ordered Zr0.5Ti0.5TaSi (Amm2) was studied in r2SCAN, where its V/N equals 17 Å3/atom.
Co3Sn2S2 (R-3m) was studied in MACE-MPA-0 (machine-learned potential), where its V/N equals 16 Å3/atom. Experiment gives it a volume of 15.54 Å³/atom (diffraction).
Within SevenNet-l3i5 (machine-learned potential), NiZnInSb (P3m1) (+0.5% biaxial strain in the (0001) plane) is found to have a V/N of 20 Å3/atom.
Sn6S5Se (Amm2) was studied in PET-OMAD-S (machine-learned potential), where its V/N equals 23 Å3/atom.
ordered Cd0.25Hg0.25Zn0.5Te (R3m) was studied in Stillinger-Weber (force field), where its V/N equals 31 Å3/atom.
Within r2SCAN, cubic pyrochlore yttrium pyrogermanate (uniaxially strained by -1.2% along [111]) is found to have a V/N of 11 Å3/atom. As measured, unstrained Y2Ge2O7 (P43212) has a volume of 13.01 Å³/atom (295 K, diffraction).
fcc palladium (uniaxially strained by -0.5% along [111]) was studied in PET-OMAD-S (machine-learned potential), where its V/N equals 15 Å3/atom. In the lab, unstrained Pd (Fm-3m) shows a volume of 14.75 Å³/atom (diffraction).
ScAlN2 (Pmmn) was studied in PBEsol, where its V/N equals 10 Å3/atom.